First-principles data

When HfTaN<sub>2</sub> (P6<sub>3</sub>/mmc) is calculated with DFT (PBEsol), the volume is 10.9 Å³/atom.
Experiment gives La2O3 (Ia-3) a volume of 18.62 Å³/atom (diffraction). We ran BEEF-vdW on La<sub>2</sub>O<sub>3</sub> (R-3) and found that its volume is 19.3 Å³/atom.